We ran vdW-DF-cx on cubic AuEr (space group No. 221) and found that its lattice constant a is 3.514 Å. Measurements on AuEr (Pm-3m) find a = 3.527 Å (diffraction). When tetragonal Fe2SrAs2 (space group No. 139) is calculated with r²SCAN, harmonic (remark: without LO-TO splitting), the ω_max(Γ) is 270 cm⁻¹. Measurements on it find a highest zone-centre phonon of 264 cm⁻¹ (tetragonal ThCr2Si2 type, 300 K, polarized Raman scattering). When NaCl-type LiH is calculated with HSE06+D3, the θ_Debye is 1308 K. As measured, it has a Debye temperature of 953 K (0 to 300 K, calorimetric, 7LiH, average over temperature range). When trigonal Ta2NiBa3O9 (space group No. 164) is calculated with r²SCAN0, the lattice constant a is 5.736 Å and the cell parameter along the c axis is 7.057 Å. Experiment gives Ta2NiBa3O9 (P-3m1) a = 5.755, c = 7.075 Å (diffraction). When cubic InTiPd2 (space group No. 225) is calculated with SCAN, the formation energy is -0.65 eV/atom. We ran r²SCAN+D4 on rhombohedral BiI3 and found that its V/N is 44.1 Å^3/atom. In the lab, it shows a volume of 42.23 Å³/atom (diffraction). We ran SCAN on tetragonal V5Ge3 (space group No. 140) and found that its formation energy is -0.47 eV/atom. As measured, it has a formation enthalpy of -331.8 kJ/mol, or -0.4299 eV/atom (tetragonal, 298 K). When ZrSiO4 (space group I41/amd) is calculated with r²SCAN+rVV10, the modulus of elasticity in shear (isotropic) is 108 GPa, the aggregate Young's modulus is 279 GPa, the isotropic Poisson ratio ν is 0.299, the c11 is 430 GPa, the c12 is 69.4 GPa and the c13 is 156 GPa. As measured, it has a shear modulus of 109 GPa (zircon, single crystal, 298 K, isotropic average, nonmetamict), a Young's modulus of 165 GPa (zircon, ceramic, 298 K), a Poisson's ratio of 0.25 (zircon, 298 K), a C11 of 423 GPa (zircon), a C12 of 69.2 GPa (zircon) and a C13 of 154.2 GPa (zircon, single crystal, 298 K).